First-principles data

Ag2InAlSe4 in I-4 by r²SCAN → bulk modulus 54 GPa
Gd₂Si₂O₇ in P2₁/c, Sᵢ by r²SCAN → binding energy of one added S atom -3.26 eV, volume that one added S atom takes up 24.4 Å³, change of the cell's net moment with one S atom added 0.00 μB
MnHg₃Ag₈Ge₄O₁₆ in Imm2 by r²SCAN (remark: with spin-orbit coupling) → energy above competing phases 107 meV/atom
SbTe₂Se₆ in P1̄ by r2SCAN+rVV10 → shear modulus 6 GPa, Young's modulus 15 GPa
Ti₂HfO(021) slab in Cmmm by r²SCAN → adsorption energy of H by r2SCAN -1.309 eV
Ga₄HgRh₅ in P4/mmm by r²SCAN → shear modulus 76 GPa, Young's modulus 202 GPa
cubic perovskite SrSiO₃, Tl_Si by the study of a defect (r2SCAN, against HSE06's band edges, with one trapped carrier's self-interaction removed) → defect's formation energy in mid-gap, under the growth that favours it 1.65 eV
Zn₂HgS₃(010) slab in Fdd2 by r2SCAN+rVV10 → ionization energy 6.14 eV
Pd5S2 in C2/c, (31-1) surface by RPBE → surface energy 0.32 J/m2
Cd₇SrRb₂₄I₄₀ in I4̄m2 by HSEsol → computed band gap with spin-orbit coupling 3.41 eV, density 4.20 g/cm³, energy above competing phases 30 meV/atom
Cr3Si-type V₃As(110) slab by GGA-PBEsol → surface energy 2.51 J/m2
ordered ZnSnSb₀.₅As₁.₅ in C2 by r2SCAN+rVV10 → net magnetic moment 0.00 μB/atom
CdBe4Te5 in I-4, (100) surface by r²SCAN → surface energy 0.53 J/m2
Tc₂HfPa in Fm3̄m by r2SCAN+rVV10 → density 13.58 g/cm³, energy above competing phases 75 meV/atom, cohesive energy 7.09 eV/atom, states at Fermi level 0.63 per eV per atom
ZnCd₅O₆ in C2/m, Bᵢ by r²SCAN (remark: sensitive to the k-mesh, may include the filling of a band) → binding energy of one added B atom 0.11 eV
CrInBa₃O₆ in R3̄c by r²SCAN → computed least direct gap 2.46 eV
In₂₃Sc₈Li in P4/mmm by r²SCAN → net magnetic moment 0.00 μB/atom
SnTl₂Cl₄F₂ in C2/m by HSE06+D3 → computed band gap 4.77 eV
MoYN₃ in C2/c by r²SCAN → net magnetic moment 0.00 μB/atom
Pt2Te3 in R-3m by r2SCAN+rVV10 → bulk modulus 64 GPa
Ni2PtSi4 in C2/m, (310) surface, no spin by r²SCAN → work function 4.68 eV
PrB₂O₄Cl in P1̄ by HSE → formation energy -2.80 eV/atom
ZrCd8Sn3Ge4P16 in I-4 by r2SCANh → volume 23.9 Å³/atom
Sr₂Si₅N₈ in Pmn2₁ by HSE → computed band gap 4.49 eV; vs measured: band gap 4.68 eV (orthorhombic, powder, diffuse reflection spectroscopy)
SnLaO in P4/nmm, Oᵢ by r²SCAN → binding energy of one added O atom 3.24 eV, volume that one added O atom takes up 4.4 Å³, change of the cell's net moment with one O atom added 0.00 μB
TlMgBa₃ in Cmcm by r2SCAN+rVV10 → mean surface energy of the equilibrium shape 0.44 J/m², share of the equilibrium shape on its main form of face 37 %, flatness of the equilibrium shape 1.58, elongation of the equilibrium shape 1, sphericity of the equilibrium shape 0.88, formation energy of a 5 nm particle -0.096 eV per atom
Cu3Sn in P63/mmc, (10-10) surface by r²SCAN → adsorption energy of H2O by r2SCAN -0.26 eV, adsorption energy of NH3 by r2SCAN -0.51 eV, adsorption energy of H2O less that of NH3 by r2SCAN 0.249 eV
CuLi₂As in P6₃/mmc by r²SCAN → formation energy -0.59 eV/atom
Ga₅Ti₂Zr(116) slab in I4/mmm by r2SCAN+rVV10 → surface energy 1.74 J/m2
Ti₃Pb₄TeO₁₃ in R3m, Va_O⁰, μ_O at the O-rich limit by r2SCANh → formation energy 2.70 eV
GaPt₇Ca₂P₃(114) slab in I4̄m2 by r²SCAN → work function 4.60 eV
ZnSc₂O in R3̄m by r²SCAN → density 4.67 g/cm³, energy above competing phases 147 meV/atom, cohesive energy 4.78 eV/atom, states at Fermi level 0.53 per eV per atom